Simulation summary

PBEsol gives cubic Sc$_2$ZnGa (space group Fm$\bar{3}$m, no. 225) (remark: without LO-TO splitting) a top zone-centre optical mode of 236 1/cm.

HSE06 gives GeCu2O4 (space group Fddd) (-1% biaxial strain in the (110) plane) (remark: without LO-TO splitting) a top zone-centre optical mode of 817 1/cm.

r2SCAN+D3(BJ) gives TaPt2S3Se3 (space group P3m1) (-1.6% uniaxial strain along [1-100]) (remark: without LO-TO splitting) a top zone-centre optical mode of 342 1/cm.

PBEsol predicts that TiNbGaAl (space group Pmmm) (+1% biaxial strain in the (100) plane) (remark: without LO-TO splitting) has a top zone-centre optical mode of 325 1/cm.

PBE0 predicts that trigonal MgHgZn$_2$Te$_4$ (space group P3m1, no. 156) (remark: without LO-TO splitting) has a top zone-centre optical mode of 272 1/cm.

PBEsol gives Mg3Hg3Se4Te2 (space group P3m1) (remark: without LO-TO splitting) a top zone-centre optical mode of 277 1/cm.

SevenNet-0 (machine-learned potential) predicts that orthorhombic Ba$_2$AlSi (space group Amm2, no. 38) (remark: without LO-TO splitting) has a top zone-centre optical mode of 254 1/cm.

PBEsol gives tetragonal SnSSe (space group I4$_1$md, no. 109) (+1.5% uniaxial strain along [110]) (remark: without LO-TO splitting) a top zone-centre optical mode of 297 1/cm.

PBEsol predicts that tetragonal Al$_2$GeSe (space group I$\bar{4}$2d, no. 122) (remark: without LO-TO splitting) has a top zone-centre optical mode of 386 1/cm.

Experiment gives unstrained BN (hexagonal, AA' stacking, P63/mmc) a highest zone-centre phonon of 1366 cm⁻¹ (Raman spectroscopy). LDA gives orthorhombic BN (boron nitride) (space group Fmm2, no. 42) (+1.8% shear strain between [001] and [010]) (remark: without LO-TO splitting) a top zone-centre optical mode of 1419 1/cm.

PBEsol gives monoclinic AgCu$_3$O$_2$ (space group P2, no. 3) (remark: without LO-TO splitting) a top zone-centre optical mode of 669 1/cm.

BEEF-vdW predicts that hexagonal SnMgSe$_2$ (space group P6$_3$mc, no. 186) (remark: without LO-TO splitting) has a top zone-centre optical mode of 293 1/cm.

PBEsol gives trigonal RbCu$_3$Se$_2$ (space group P$\bar{3}$m1, no. 164) (remark: without LO-TO splitting) a top zone-centre optical mode of 343 1/cm.

HSE06 predicts that monoclinic BaHBrCl (space group Pm, no. 6) (remark: without LO-TO splitting) has a top zone-centre optical mode of 4386 1/cm.

WC predicts that trigonal K$_3$F$_2$Cl (space group P$\bar{3}$m1, no. 164) (remark: without LO-TO splitting) has a top zone-centre optical mode of 262 1/cm.

PBEsol predicts that BaSr3SbBr5 (space group Imm2) (-2.4% biaxial strain in the (010) plane, other dimensions held) (remark: without LO-TO splitting) has a top zone-centre optical mode of 167 1/cm.